Calculated properties

DFT-PBEsol run on Se3 V2 (R-3) (remark: doubtful: the run may have ended in a false, metastable or unconverged electronic or spin state) finished: magnetic moment = 0.20 μ_B/atom
MN15-L run on As2 Fe1 Pd1 Sr1 (F222) finished: magnetic moment = 0.00 μ_B/atom
DFT (r2SCAN) run on Al3 Fe2 Pt1 (P4/mmm), +2% uniaxial strain along [100], other dimensions held finished: magnetic moment = 0.59 μ_B/atom
DFT (r2SCAN) run on Au3 V1 (Pm-3m), spins parallel finished: magnetic moment = 0.90 μ_B/atom
DFT-PBEsol run on Ca1 Cr1 S2 (P4/nmm) finished: magnetic moment = 0.91 μ_B/atom
DFT (r2SCAN) run on Cr1 N5 Ti3 V1 (R3m), +2% biaxial strain in the (0001) plane finished: magnetic moment = 0.37 μ_B/atom
AM05 run on Co3 La1 Pu4 (I4/mcm) (remark: doubtful) finished: magnetic moment = 2.42 μ_B/atom
DFT-PBEsol run on Ag3 F7 Ru1 (Cm) finished: magnetic moment = 0.18 μ_B/atom
DFT-PBEsol run on O8 V3 W1 (Cmmm), +2% biaxial strain in the (001) plane, other dimensions held finished: magnetic moment = 0.38 μ_B/atom
hybrid DFT (HSE06) run on barium nickel niobate (Ba3NiNb2O9) (P-3m1), -1.5% uniaxial strain along [11-20] finished: magnetic moment = 0.13 μ_B/atom [observed: unstrained Ba3NiNb2O9 (P-3m1): saturation moment per atom = 0.1467 μB (polycrystal, in a saturating field, 1.4 K, high-field DC magnetization)]
DFT (r2SCAN) run on Cd1 Eu2 In6 (P-3m1) finished: magnetic moment = 1.59 μ_B/atom
DFT-PBEsol run on Co1 Fe4 In2 (R-3m) finished: magnetic moment = 1.44 μ_B/atom
SOGGA run on Heusler Co2MnGa (Fm-3m) (remark: doubtful: the result may owe much to the strain of another method's geometry) finished: magnetic moment = 1.02 μ_B/atom [observed: saturation moment per atom = 1.012 μB (L21 full Heusler (Cu2MnAl type), magnetometry)]
DFT (r2SCAN) run on Mn2RuSn (F-43m), spins up-down-up-down finished: magnetic moment = 0.00 μ_B/atom
DFT-PBEsol run on Co3 Cr2 Ir3 (Fmmm), +1.5% uniaxial strain along [100] (remark: doubtful) finished: magnetic moment = 0.12 μ_B/atom
DFT (r2SCAN) run on CmO2 (Fm-3m), -1.5% biaxial strain in the (111) plane, other dimensions held finished: magnetic moment = 2.00 μ_B/atom